Simulation summary

Crystal	Symmetry	System	Method	Remark	Atomic volume [Å^3/atom]	experimental value
hexagonal InGaO3	P6_3/mmc	-	MACE-MPA-0 (machine-learned potential)	-	12.0	volume 11.42 Å³/atom (diffraction)
tetragonal InGaAsSb	P4/mmm	-	HSE	-	23.5	-
C12H8O4S4	C2221	-	r²SCAN+D3(BJ)	-	10.7	volume 11.22 Å³/atom (293 K, diffraction)
cubic LiYbTe2	Fd-3m	-	r²SCAN	-	27.9	-
rhombohedral Mg2FeCu3	R-3m	-	GGA-PBEsol	not the ground state	14.0	-
monoclinic TaV2Rh3Ni6	C2/m	+1.5% isotropic strain within the (100) plane	MACE-MPA-0 (machine-learned potential)	-	12.9	-
tetragonal SnS3	P4/nmm	-	r²SCAN	-	21.9	-
Hg3ZnSe2Te2	R3m	-	Stillinger-Weber (force field)	-	29.2	-
cubic MnAl (manganese aluminum)	Pm-3m	+0.8% isotropic strain within the (001) plane	MS1	-	13.7	-
monoclinic CoCrRhSe4	Cm	-	GGA-PBEsol	-	16.7	-
monoclinic PdCu6Al7	P2/m	-	r²SCAN+rVV10	-	13.0	-
orthorhombic TiIr2	Cmmm	-	r²SCAN	-	14.5	-
orthorhombic Ti5NbRu6	Immm	-	GGA-PBEsol	-	14.4	-
monoclinic SrLaO4	C2/m	C2/m-type order, 64% pairs of dissimilar atoms	GGA-PBEsol	-	15.7	-
monoclinic FeCu2	P2_1/m	-	GGA-PBEsol	not the ground state	11.4	-
LiGa3	Pm-3m	-	MACE-MPA-0 (machine-learned potential)	-	17.0	-
tetragonal C4H12Br2CuN20	P4nc	-	rVV10	-	10.8	-
D022 TaPd3	I4/mmm	-	r²SCAN	-	15.2	volume 15.01 Å³/atom (diffraction)
Cr6GaGe	Pm-3	+2.4% biaxial strain in the (001) plane	GGA-PBEsol	-	12.1	-
CuAl8	I4/mmm	-	PET-OMat-S (machine-learned potential)	-	15.8	-
hexagonal Ni7Sn	P-6m2	-1.2% isotropic strain within the (0001) plane	SevenNet-0 (machine-learned potential)	-	11.6	-
rhombohedral Sc4AuAg2Cd	R-3m	-	BEEF-vdW	-	21.0	-
orthorhombic Rh5Cu2	Immm	uniaxial [001] strain of -1.2%	HSE12s	-	13.0	-
simple hexagonal elemental silicon	P6/mmm	starting from the P6/mmm structure	HSE12	-	14.6	Si (Fd-3m): volume 20.02 Å³/atom (300 K, diffraction)
hexagonal TmZnIn	P6_3/mmc	-	r²SCAN	-	22.5	-
monoclinic Pb5S2Se2Te	C2/m	uniaxial [010] strain of -1.5%	r²SCAN	-	29.1	-
monoclinic SnSTe	P2_1/m	-	DFT-LDA	-	26.2	-
In3S4	Cmmm	-	r²SCAN-L	-	22.8	In3S4 (Fd-3m): volume 22.02 Å³/atom (diffraction)
monoclinic NiPtAu2Ag4	Pm	+1.5% isotropic strain within the (001) plane	r²SCAN	-	16.5	-
tetragonal LaAu2Cd2	I4/mmm	-	AM05	-	22.5	-
tetragonal MgZr2Mo	P4/mmm	-	PET-MAD-S 1.6 (machine-learned potential)	-	21.1	-
willemite-II trisilicon tetranitride	-	-	MACE-MPA-0+D3(BJ) (machine-learned potential)	-	9.6	Si3N4 (P63/m): volume 10.39 Å³/atom (200 K, diffraction)